Simulation summary

Within r²SCAN, fluorite-type PtAl2 in Fm-3m is found to have a shear modulus of 45 GPa and a Young's modulus (Y) of 123 GPa.

monoclinic Ga₄FeNaO₈ in Pm was studied in r2SCAN+U, where its shear modulus equals 73 GPa and its Young's modulus (Y) equals 193 GPa.

Within r²SCAN, BeCN2 in Cc is found to have a shear modulus of 136 GPa and a Young's modulus (Y) of 326 GPa.

hexagonal Mn₄AsPo₃ in P6̄m2 was studied in r²SCAN, where its shear modulus equals 18 GPa and its Young's modulus (Y) equals 48 GPa.

Within r²SCAN, trigonal IrAl₂O₆ in P3̄1m is found to have a shear modulus of 166 GPa and a Young's modulus (Y) of 409 GPa.

Within r²SCAN, monoclinic LiGeBO₃ in Cc is found to have a shear modulus of 27 GPa and a Young's modulus (Y) of 67 GPa.

Fr3KPt2BiSb3 in Pm was studied in r2SCAN+rVV10, where its shear modulus equals 8 GPa and its Young's modulus (Y) equals 21 GPa.

Within r²SCAN, rhombohedral Be₆Os₃Fe₈Y₂ in R3̄m is found to have a shear modulus of 70 GPa and a Young's modulus (Y) of 181 GPa.

Within r2SCAN+rVV10, cubic K₃SbTe₄ in I4̄3m is found to have a shear modulus of 4.8 GPa and a Young's modulus (Y) of 13 GPa.

In23C40F37 in P1 was studied in r2SCAN+rVV10, where its shear modulus equals 35 GPa and its Young's modulus (Y) equals 89 GPa.

orthorhombic MoSr₂O₄ in Cmce was studied in r2SCAN+U, where its shear modulus equals 54 GPa and its Young's modulus (Y) equals 143 GPa.

Within r²SCAN, RhTi4N3 in R-3m is found to have a shear modulus of 107.1 GPa and a Young's modulus (Y) of 282 GPa.

Ti17CrAl6 in Amm2 was studied in r²SCAN, where its shear modulus equals 56 GPa and its Young's modulus (Y) equals 144 GPa.

rhombohedral Fe₁₇Y₂N₃ was studied in r²SCAN, where its shear modulus equals 88 GPa and its Young's modulus (Y) equals 221 GPa.

rhombohedral AuLuTe₂ in R3̄m was studied in r²SCAN, where its shear modulus equals 8 GPa and its Young's modulus (Y) equals 22 GPa.

Within r2SCAN+U, SrFeVO5 in C2/c is found to have a shear modulus of 32 GPa and a Young's modulus (Y) of 86 GPa.

Within r²SCAN, BaCoN in Pnma is found to have a shear modulus of 23 GPa and a Young's modulus (Y) of 60 GPa.

hexagonal Ga₂Mn₉Ti₆Si in P6₃22 was studied in GGA-PBEsol, where its shear modulus equals 99 GPa and its Young's modulus (Y) equals 256 GPa.

Within r2SCAN+rVV10, monoclinic CuNi₃GeSi₃ in Pm is found to have a shear modulus of 66 GPa and a Young's modulus (Y) of 173 GPa.

Within r2SCAN+U, orthorhombic Cu₂K₃O₅ in Cmmm is found to have a shear modulus of 16 GPa and a Young's modulus (Y) of 41 GPa.

trigonal Al₄Be₄C₅ in P3̄m1 was studied in r²SCAN, where its shear modulus equals 143 GPa and its Young's modulus (Y) equals 340 GPa.

Within r²SCAN, monoclinic Fe₁₄Ni₁₀MgO₃₂ in C2/m is found to have a shear modulus of 77 GPa and a Young's modulus (Y) of 205 GPa.

Within r2SCAN+U, orthorhombic FeCuY₂O₅ in Pnma is found to have a shear modulus of 44 GPa and a Young's modulus (Y) of 118 GPa.

Within r2SCAN+U, NiFeVO5 in C2/c is found to have a shear modulus of 64 GPa and a Young's modulus (Y) of 167 GPa.

Measurements on BeAl2O4 (Pnma) find a shear modulus of 160 GPa (single crystal, aggregate average of measured single-crystal elastic constants) and a Young's modulus of 446 GPa. trigonal beryllium aluminum oxide in P3̄m1 was studied in r²SCAN, where its shear modulus equals 153 GPa and its Young's modulus (Y) equals 375 GPa.

CrGa in Pnma was studied in r²SCAN, where its shear modulus equals 42 GPa and its Young's modulus (Y) equals 110 GPa.

Within r2SCAN+U, monoclinic VFeSiO₅ in C2/c is found to have a shear modulus of 82 GPa and a Young's modulus (Y) of 215 GPa.

monoclinic Fe₃(PO₄)(OH)₆·3H₂O in C2 was studied in r2SCAN+U+rVV10, where its shear modulus equals 38 GPa and its Young's modulus (Y) equals 96 GPa.

Within r²SCAN, trigonal Al₁₁Ni₁₂Si in P3̄m1 is found to have a shear modulus of 86 GPa and a Young's modulus (Y) of 223 GPa.

Within r²SCAN, Z-phase CrTaN in P4/nmm is found to have a shear modulus of 180 GPa and a Young's modulus (Y) of 442 GPa.

Within r²SCAN, monoclinic TaTiCuO₅ in P2₁ is found to have a shear modulus of 37 GPa and a Young's modulus (Y) of 96 GPa.

Within r²SCAN, hexagonal Ir₃FeU₂ in P6₃/mmc is found to have a shear modulus of 76 GPa and a Young's modulus (Y) of 202 GPa.